{"compound": "Pt8In2P", "space_group": "P4/mmm", "system": "(113) surface", "method": "DFT-r2SCAN", "surface energy per unit area [J m⁻²]": 1.46}
{"compound": "WFeB", "space_group": "#62", "method": "DFT-r2SCAN", "highest magnetic moment on any atom [μB]": 2.00, "saturation magnetization [T]": 0.00, "abs((N_↑ − N_↓)/(N_↑ + N_↓)) at E_F [%]": 0.00, "FM stabilisation energy against the most favourable competing order [meV per magnetic atom]": -65, "experiment": "ordered moment = 0.8 μB (for Fe, 8 K, neutron powder diffraction)"}
{"compound": "BaH(OH)", "space_group": "P4/nmm", "method": "G0W0 with spin-orbit coupling", "computed band gap [eV]": 5.04}
{"compound": "Na4ZnO3", "space_group": "Cc", "method": "r2SCAN+U", "volume per atom [Å³ per atom]": 14.7}
{"compound": "Ba2HgS3", "space_group": "Pnma", "method": "DFT-HSE06", "computed band gap [eV]": 2.37}
{"compound": "AgIn3As2Se2", "space_group": "#115", "method": "DFT-HSE06", "computed band gap [eV]": 0.45}
{"compound": "Ba3AlP3", "space_group": "Cmce", "system": "temperature: 600, bands: hse06, carriers: holes, doping: 19", "method": "AMSET without the carriers' screening of phonons (r2SCAN's bands fitted to HSE06's, with spin-orbit coupling)", "AMSET-predicted Seebeck coefficient α at n_h = 10¹⁹ cm⁻³ and T = 600 K [μV/K]": 456, "(S²σ)_max for hole doping (AMSET, T = 600 K) [μW/(cm K²)]": 4.0, "p-type PF_max (AMSET, best axis, 600 K) [μW/(cm K²)]": 6.4, "AMSET p-type PF_best/PF_worst at 600 K and the optimal doping for the best axis": 11.1, "dimensionless figure of merit at 600 K, optimized over hole concentration, for an assumed phonon thermal conductivity": 0.22}
{"compound": "(1 1 0)-oriented Ba3Sn2 surface", "space_group": "#127", "method": "r2SCAN+rVV10", "vacuum work function [eV]": 2.33}
{"compound": "ZrS3 (zirconium trisulfide)", "space_group": "#11", "method": "r2SCAN+rVV10", "shear modulus [GPa]": 26, "tensile modulus [GPa]": 65}
{"compound": "Tl2Ti2O7", "space_group": "#12", "method": "DFT-r2SCAN", "shear modulus [GPa]": 31, "tensile modulus [GPa]": 85}
{"compound": "6H-perovskite Ba3MgSb2O9", "method": "DFT-r2SCAN", "B_0 [GPa]": 111}
{"compound": "(2 2 1)-oriented L12 YPd3 surface", "space_group": "#221", "method": "DFT-r2SCAN", "surface energy per unit area [J m⁻²]": 1.64}
{"compound": "Mg2HgCdSe4", "space_group": "#121", "system": "temperature: 300", "method": "DFT-HSE06", "largest eigenvalue of the κ_l tensor at room temperature (HSE06 + BTE) [W/(m·K)]": 3.23, "average lattice thermal conductivity without isotope scattering at room temperature from the Boltzmann transport equation using HSE06 [W/(m·K)]": 2.90, "τ_4ph⁻¹/τ_tot⁻¹ for heat-carrying phonons at room temperature (HSE06, Boltzmann equation) [%]": 21.8, "mean free path above which phonons carry half of the heat at room temperature (Boltzmann transport, HSE06) [nm]": 50.9, "lattice thermal conductivity κ_a at room temperature (Boltzmann transport, HSE06 hybrid functional) [W/(m·K)]": 3.23, "b-axis lattice thermal conductivity at room temperature (HSE06, phonon BTE) [W/(m·K)]": 3.23}
{"compound": "Cd2Si2AsP3", "space_group": "#5", "method": "DD-RSH-CAM with spin-orbit coupling", "computed bandgap difference (lowest direct − fundamental, DD-RSH-CAM) [eV]": 0.00}
{"compound": "BiZn2VO6", "space_group": "#2", "method": "r2SCAN+rVV10", "shear modulus [GPa]": 35, "tensile modulus [GPa]": 93}
{"compound": "Mg3CrN4", "space_group": "Pmn21", "method": "DFT-r2SCAN", "r2SCAN Boltzmann-transport lattice thermal conductivity κ_l along the best-conducting direction at room temperature [W/(m·K)]": 29.45}